Computed values

SCAN run on InGaCuO4 [R3m], +2% uniaxial strain along [0001] finished: density of states within about 0.2 eV of the Fermi level = 0.128 states/eV per atom, spin polarisation near the Fermi level = -93.83 %, largest spin moment on one atom = 0.716 μB
LDA run on WMoS2Se2 [P3m1], -1% uniaxial strain along [11-20] finished: volume = 18 Å³ per atom
HSE03 run on ordered PbS0.5Se0.5 [R-3m] finished: calculated band gap = 0.5 eV [expt.: PbS0.5Se0.5 (alloy, Fm-3m): band gap 0.33 eV (300 K)]
LDA run on Ce3Ga [Pm-3m], lattice parameters set to Ce3Al values finished: calculated band gap = 0.0 eV
MACE-MPA-0 (machine-learned potential) run on LaIrGe3 [I4mm], at a pressure of 2 GPa finished: volume = 20 Å³ per atom
PBEsol run on Ga2AlAs3 [P3m1], on the lattice of Ga2AlP3 finished: lowest optical phonon at the zone centre (negative if imaginary) = 41.69 cm⁻¹
PW91 run on Mg2SiSe6S, two-dimensional structure, ε_biax = +0.75% in plane (remark: doubtful: the cells may differ in a second way, such as a distortion that only some of them made, so their differences needn't come from the stated change) finished: ionization potential = 6.1 eV
SevenNet-l3i5 (machine-learned potential) run on MnGa2O4 [Fd-3m] (remark: not the ground state) finished: lowest optical phonon at the zone centre (negative if imaginary) = 114.3 cm⁻¹
r²SCAN+D3(BJ) run on Al2GaP3 [Cc], (001)-plane biaxial strain: -1.5% finished: energy relative to the unstrained cell = 6.210 meV/atom, mean in-plane stress, positive in tension = -3.252 GPa
PBE run on C15 TaV2 [Fd-3m] finished: density of states at the Fermi level = 1.919 states/eV per atom
PBEsol run on LaPbAlTiO6 [F-43m], +2% uniaxial strain along [001] finished: volume = 11 Å³ per atom
PET-OMat-S (machine-learned potential) run on Ga4Al3N7 [R3m] finished: volume = 11 Å³ per atom
PET-MAD-S 1.6 (machine-learned potential) run on wurtzite Si0.5Ge0.5, ε_[1-100] = -1%, uniaxial (remark: without LO-TO splitting) finished: top optical phonon = 415 cm⁻¹ [expt.: Si0.5Ge0.5 (diamond-type random alloy, Fd-3m): highest zone-centre phonon 490 cm⁻¹ (film, 300 K, Raman scattering)]
r2SCAN run on MnSi2 [Fm-3m] finished: net moment = 0.7 μB per atom
PBE run on CsCl [Pm-3m], (110)-plane biaxial strain: -1.5% finished: energy relative to the unstrained cell = 1.727 meV/atom, mean in-plane stress, positive in tension = -0.439 GPa
PBE0@PBE run on Hf3S4Se2, two-dimensional structure, uniaxial strain ε_yy = +1%, y in-plane and ⊥ shortest lattice vector finished: calculated smallest direct gap = 2.694 eV
revPBE run on MnRh [Pm-3m], (001)-plane biaxial strain: +1% finished: density of states within about 0.2 eV of the Fermi level = 0.848 states/eV per atom, spin polarisation near the Fermi level = 79.49 %, largest spin moment on one atom = 3.472 μB, energy relative to the unstrained cell = 1.967 meV/atom, mean in-plane stress, positive in tension = 2.241 GPa [expt.: unstrained MnRh (tetragonal CuAu (L1_0) type, P4/mmm): ordered moment 2.3 μB (for Mn, 77 K, neutron diffraction)]
PBE run on Ba3Ti2SnO9 [Amm2], ε_[001] = +2.4%, uniaxial finished: mean electron mass = 2.73 electron masses
PET-MAD-S 1.6 (machine-learned potential) run on TiSiC2 [P6_3mc] finished: shear modulus (Hill average) = 93.25 GPa, Young's modulus (Hill average) = 239.1 GPa, elastic constant C11 = 339.7 GPa, elastic constant C12 = 111.9 GPa, elastic constant C13 = 119.3 GPa, elastic constant C33 = 271.9 GPa
PBE run on Ti3Nb3Ga2 [Pmm2] finished: density of states within about 0.2 eV of the Fermi level = 1.297 states/eV per atom
PBEsol run on Cs4HfTiCl12 [R-3m], at a pressure of 4 GPa finished: change in volume = -16.64 %
PBE+U run on KNa7Ni2O6 [C2/m] finished: volume = 16 Å³ per atom
GFN1-xTB (tight binding) run on ordered Sn0.25Ge0.375Si0.375 [Cm] finished: volume = 25 Å³ per atom
r²SCAN+D3(BJ) run on SnMgO2 [Cm] finished: calculated band gap = 2.8 eV